{"compound": "Zr3S2Se3Te", "space_group": "P3m1", "method": "PBEsol", "DOS within ~0.2 eV of EF [states/eV per atom]": 0.201}
{"compound": "Cs6B2AsP3", "space_group": "P1", "method": "TASK", "calculated direct band gap [eV]": 3.171}
{"compound": "HfTaCoNi", "space_group": "Amm2", "method": "HSE06", "compression modulus [GPa]": 202}
{"compound": "Al4NPAs2", "space_group": "Amm2", "method": "GFN1-xTB (tight binding)", "cell volume per atom [Å^3/atom]": 19.0}
{"compound": "La2AuSi3", "space_group": "P-6m2", "method": "r2SCAN", "density [g/cc]": 6.830, "nearest-neighbor distance averaged over all atoms [Å]": 2.713, "a [Å]": 4.229, "c [Å]": 8.774, "average of the 3 shortest interatomic distances from the Au site [Å]": 2.442}
{"compound": "SrGaN", "space_group": "P4/nmm", "system": "-1% uniaxial strain along [100]", "method": "PBEsol", "cell volume per atom [Å^3/atom]": 18.1}
{"compound": "In5GaP6", "space_group": "P-4m2", "method": "PET-MAD-S 1.6 (machine-learned potential)", "E_f [eV atom⁻¹]": -0.38}
{"compound": "IrRhZnGa", "space_group": "F-43m", "system": "-1.5% biaxial strain in the (110) plane", "method": "PBEsol+DMFT", "calculated band gap [eV]": 0.00}
{"compound": "NbRuIrCo", "space_group": "Pmmm", "system": "+1.6% biaxial strain in the (001) plane", "method": "WC", "DOS within ~0.2 eV of EF [states/eV per atom]": 0.855, "Fermi-surface average of vF [10⁵ m/s]": 4.043}
{"compound": "Zn3Sc2O6", "space_group": "R3m", "method": "r2SCAN", "cell volume per atom [Å^3/atom]": 12.1}
{"compound": "Ag3AsO4", "space_group": "R3c", "system": "on the lattice of Ag3PO4", "method": "MVS", "calculated direct band gap [eV]": 0.674, "lab value": "Ag3AsO4 (P-43n): optical gap = 1.55 eV (from a Tauc plot for direct transitions, at an unstated temperature, by diffuse reflectance, on a powder)"}
{"compound": "ZnTiO3", "space_group": "P-1", "system": "+1% biaxial strain in the (001) plane", "method": "PBEsol", "calculated direct band gap [eV]": 3.282, "lab value": "unstrained ZnTiO3 (R-3): band gap = 3.1 eV"}
{"compound": "NaGaIn2F6", "space_group": "R-3m", "method": "r2SCAN+SOC", "cell volume per atom [Å^3/atom]": 14.8}
{"compound": "Ag2SiTeO6", "space_group": "R3", "method": "PBEsol", "wavenumber of the lowest-lying optical phonon at the Brillouin zone centre (negative if imaginary) [1/cm]": 76.81}
{"compound": "CoPdNi4", "space_group": "Cmmm", "system": "+0.75% biaxial strain in the (001) plane", "method": "PET-OMat-S (machine-learned potential)", "remark": "without LO-TO splitting", "highest phonon wavenumber at q = 0 (without LO–TO splitting) [1/cm]": 259}
{"compound": "Nb2Ti2GeSi", "space_group": "P4mm", "method": "LDA", "DOS within ~0.2 eV of EF [states/eV per atom]": 0.625}
{"compound": "CsBaAs", "space_group": "P4/nmm", "method": "PBEsol on HSE06 bands + spin-orbit coupling", "one-third of the trace of the electron mobility tensor at 300 K [cm²/(V s)]": 134.3, "electron mobility in the ab plane at 300 K [cm²/(V s)]": 136.8, "c-axis electron mobility at 300 K [cm²/(V s)]": 129.3}
{"compound": "CdPbPAs", "space_group": "R3m", "system": "on the lattice of CdSnPAs", "method": "r2SCAN", "DOS within ~0.2 eV of EF [states/eV per atom]": 0.110}
{"compound": "Cd2B", "space_group": "P-3m1", "method": "r2SCAN", "E_f [eV atom⁻¹]": 0.26}
{"compound": "AsNS2F6", "space_group": "C2/m", "system": "at 1.5 GPa", "method": "HSE06+D3(BJ)", "calculated direct band gap [eV]": 3.301}
{"compound": "BaSc2As2", "space_group": "I4/mmm", "method": "PBEsol", "basal-plane ρλ [10⁻¹⁶ Ω m²]": 18.62, "bulk resistivity × MFP, c direction [10⁻¹⁶ Ω m²]": 15.67, "νH": 0.268, "longitudinal sound velocity vl (polycrystalline) [km s⁻¹]": 3.998, "isotropic aggregate VS [km s⁻¹]": 2.252, "elastic-constant Debye temperature TD [K]": 252.7}
{"compound": "B11 TiAg", "method": "PBEsol+DMFT", "long-time d-shell moment in the paramagnet (maximum over sites) [μ_B]": 0.087, "maximum instantaneous local moment of a d shell [μ_B]": 1.673, "quasiparticle mass enhancement factor m*/mb": 1.134}
{"compound": "gamma TiAl", "system": "-3% uniaxial strain along [001]", "method": "HSE06", "calculated band gap [eV]": 0.00, "lab value": "unstrained TiAl (phase not stated): band gap = 0 eV (metallic, no gap)"}
{"compound": "CsSrCO3F", "space_group": "P-6m2", "method": "r2SCAN", "a [Å]": 5.364, "c [Å]": 4.944, "density [g/cc]": 4.038, "nearest-neighbor distance averaged over all atoms [Å]": 1.880}